Calculated properties

Compound & Space group & Theory & Result & experiment \\
\hline
α-niobium(IV) oxide & I4$_{1}$/a, no. 88 & vdW-DF2 & speed of sound for longitudinal waves 7.45 km s⁻¹; shear wave velocity 3.85 km s⁻¹; θ$_{D}$ 551 K & longitudinal speed of sound = 7.877 km/s (tetragonal, 298 K, Hill average from single-crystal constants, ultrasonic pulse), transverse speed of sound = 4.041 km/s (tetragonal, 296 K, Hill average from single-crystal constants, ultrasonic pulse), Debye temperature = 596 K (low-temperature phase (distorted rutile), from elastic constants) \\
calcite-type gallium orthoborate & - & HSE06+D3 & mean atomic volume 8.5 Å3/atom & volume = 8.53 Å³/atom (100 K, diffraction) \\
chalcopyrite zinc tin diarsenide & I$\bar{4}$2d, no. 122 & r2SCAN0 & unit-cell edge length a 5.844 Å; lattice parameter c 11.700 Å & a = 5.851, c = 11.703 Å (experimental value quoted from earlier work) \\
C15 LaRu2 & Fd-3m & PET-OMat (a learned potential that was trained on PBE), at its own relaxed structure and not DFT's & mean atomic volume 19.1 Å3/atom & volume = 19.10 Å³/atom (diffraction) \\
cubic rubidium tetrahydroborate & F$\bar{4}$3m, no. 216 & optB88-vdW & formation enthalpy -0.45 eV atom⁻¹ & RbBH4 (Fm-3m): formation enthalpy = -246 kJ/mol (298 K) \\
ytterbium & Fm$\bar{3}$m, no. 225 & vdW-DF2 & speed of sound for longitudinal waves 2.16 km s⁻¹; shear wave velocity 1.23 km s⁻¹; θ$_{D}$ 115 K & Yb (fcc, Fm-3m): longitudinal speed of sound = 1820 m/s; Yb (α): Debye temperature = 118 K (0 K, from elastic constants) \\
rock-salt europium(II) oxide & - & DFT-PBEsol & mean atomic volume 15.3 Å3/atom & volume = 17.01 Å³/atom (diffraction) \\
tetragonal spinel trimanganese tetroxide & - & PBE+U & spin moment of manganese 4.07 Bohr magnetons & ordered moment = 3.05 μB (hausmannite, for Mn, 29 K, octahedral B site) \\